Computed values

Li2AuSn in F-43m / RPBE / lattice constant a: 6.613 Å; vs experiment: a = 6.438 Å (diffraction)
a shorted capacitor of polar (Pca21) Hf0.5Zr0.5O2 (001) between Ti-ended TiN(111) electrodes, 8 cation planes thick, ordered alloy, rock-salt TiN strained to fit the film, abrupt single-domain model, polarization counted from cubic fluorite, polarized from bottom to top, with one O vacancy between cation planes 3 and 4 from the bottom, on a site that is fourfold in the bulk, one per 79 Å², neutral cell / spin-polarized r2SCAN+rVV10 on geometries relaxed without spin (remark: not checked against measurements; the film became distorted at an interface) / uncorrected vacancy formation energy referenced to O2 at 0 K: 6.55 eV
native cobalt oxide, modelled as wurtzite CoO(0001) with 5.7 bridging OH/nm², reaction O-H* + Hf(NEtMe)4 → O-Hf(NEtMe)3* + HNEtMe (Hf(NEtMe)4 = tetrakis(ethylmethylamido)hafnium), in-plane cell area 1.40 nm² / r2SCAN+rVV10 / Bader charge of the reacting H atom at the transition state: 0.56 e / Bader charge of the reacting Hf atom at the transition state: 2.57 e / Bader charge of the reacting N atom at the transition state: -1.23 e
Ir in #225, Si randomly substituted for Ir, 12.0 for every 100 atomic sites of the perfect crystal / PBEsol / root mean square deviation (RMSD) of atomic positions from the lattice sites: 0.12 Å / largest principal strain against the perfect crystal at equal volume (in any cell, uncertain by up to 2 points): 0.7 %
clean Cu(111), ordered monolayer of the sulfonic acid C4H10O3S (R-SO3H → RSO3* + ½ H2, R = butyl), coverage 5.21 molecules nm⁻², 2 per surface cell / r2SCAN+rVV10 on rev-vdW-DF2 geometries (remark: not checked against measurements) / grafting energy per molecule from the vapour onto the ungrafted surface (favourable when negative): -1.48 eV / Φ_bare: 4.95 eV
hydroxylated monoclinic ZrO2(-111) with 4.5 bridging OH nm⁻², reaction C3H9Si* + H2 → C3H10Si + H* at a full inhibitor layer of (dimethylamino)trimethylsilane (bound by SiMe3(NMe2) + H* → SiC3H9* + C2H7N; 3.0 per nm²), in-plane cell area 1.33 nm² / r2SCAN+rVV10 / d(H–O) of the new bond in the product: 0.96 Å
C1 Si1 in #216, shear displacement of 1/6[11-2] across the (111) slip plane, glide set, on the plane adjacent to a pre-existing intrinsic stacking fault, as in twinning / LDA on r2SCAN geometries (remark: not checked against measurements) / unstable stacking energy measured from the perfect lattice, with relaxation only perpendicular to the slip plane: 2994 mJ/m² / total fault energy after complete slip with respect to the perfect lattice (normal relaxation only): -22.6 mJ/m²
W_4/TiN(111)-Ti (clean surface, Ti-terminated), non-reacted adsorption configuration / RPBE (remark: the same calculation in r2SCAN+rVV10 missed its lab check; the program warned about an electronic state; the slab's magnetism may be an artefact) / energy of the heaped or upright form less the flat-lying form: 1.17 eV
SiCl* + H* → HCl* + Si* on Co(0001) / harmonic transition-state theory on optB88-vdW//rev-vdW-DF2 (remark: the same calculation in rev-vdW-DF2 missed its lab check on barriers; the path may rise further; only an estimate, as no saddle converged) / log10 k_fwd (s⁻¹ per site, unit coverages) at 200 °C: -15.1 / log10 k_fwd (s⁻¹ per site, unit coverages) at 300 °C: -9.9 / log10 k_fwd (s⁻¹ per site, unit coverages) at 400 °C: -6.1 / log10 of the reverse rate constant in s⁻¹ at 300 °C, per site at unit coverages: 3.3
RuAl(110) (clean surface), Mo atom (in Cl4Mo; bonded to 4 Cl, and to 2 Ru and Al of the surface) of reacted MoCl5 (split into Cl4Mo (on Al and Ru) and Cl (on Al and Ru)), at a coverage of 1.00/nm² / PBEsol ΔSCF on r2SCAN+rVV10 geometries (remark: its lab check passed, but had no case like this; its calibration, in a metal, may not carry over; other products may be lower; about the mean of a spin-split line; less sure for a transition metal in a compound) / Fermi-referenced Mo 3d5/2 XPS binding energy calibrated to a single measured peak: 228.30 eV
quartz (SiO2) in #154, (N_O–Mg_Si) defect complex, charge -1, spin 1, about C1 symmetry, nucleus: O with 2 Si at 1.60 to 1.61 Å, 2.7 Å from the atom with the most spin / DD-PBE0 on HSE06 geometries / isotropic hyperfine parameter a for ¹⁷O: -6.08 MHz / oxygen-17 anisotropic hyperfine constant b, defined by A∥ = a + 2b: -1.64 MHz / ¹⁷O C_Q: -5.38 MHz / spin-up minus spin-down electron count in the atom's Voronoi cell: 0.019 electrons
single Re atom on defective monolayer h-BN (free-standing, single N vacancy) / HSE06+rVV10 on r2SCAN+rVV10 geometries (remark: the same calculation in r2SCAN+rVV10 missed its lab check; a second code binds it more weakly) / E_ads at the most favorable site, referenced to the isolated atom, positive for binding: 5.33 eV / E_TS − E_free atom for penetration through the sheet: -1.47 eV
wurtzite AlN, Al_i, q = +3 / r²SCAN / q_Bader(N) for one atom 2.5 Å from the defect center: -2.40 e / q_Bader(Al) for one atom 2.7 Å from the defect center: 2.40 e / mean Bader charge on 2 Al atoms at 3.6 Å from the defect centre: 2.40 e / q_Bader(N) for one atom 3.6 Å from the defect center: -2.39 e / q_Bader(N) for one atom 4.1 Å from the defect center: -2.44 e
gaseous Si(SH)4⁺, doublet, cation of: tetrakis(sulfanyl)silane / ωB97X-D3(BJ) / stockholder (Hirshfeld) charge on Si: 0.29 e / least positive Hirshfeld charge on one sulfanyl ligand: 0.10 e / most positive Hirshfeld charge on one sulfanyl ligand: 0.26 e / Hirshfeld spin population on the Si atom: 0.02 / lowest Hirshfeld spin population on one sulfanyl ligand: 0.00 / highest Hirshfeld spin population on one sulfanyl ligand: 0.49
bare Mo(110), reaction [C2H5O]* + Mo(PhEt)2 → [C2H5O]Mo(PhEt)* + PhEt (Mo(PhEt)2 = bis(ethylbenzene)molybdenum) at a full inhibitor layer of ethanol (bound by EtOH → C2H5O* + ½ H2; 5.9 per nm²), 1.54 nm² cell / optB88-vdW//r2SCAN+rVV10 (remark: not checked against measurements; from a constrained structure, not a true saddle) / ΔE_TS (vs. separated reactants): 3.47 eV / activation energy from the adsorbed state: 4.12 eV
amorphous HfO2 with 6.7 OH/nm², reaction O-H* + Hf(OtBu)4 → O-Hf(OtBu)3* + tBuOH (Hf(OtBu)4 = tetrakis(tert-butoxo)hafnium) at a full inhibitor layer of ethanol (bound by EtOH + OH* → C2H5O* + H2O; 5.9 per nm²), in-plane cell area 1.19 nm² / rev-vdW-DF2//r2SCAN+rVV10 (remark: not checked against measurements; a lower path may exist; from a constrained structure, not a true saddle; one patch of a glass that a learned potential made) / ΔE_TS (vs. separated reactants): 5.08 eV / ΔE_TS, inhibited minus uninhibited surface, each at its best site: 6.58 eV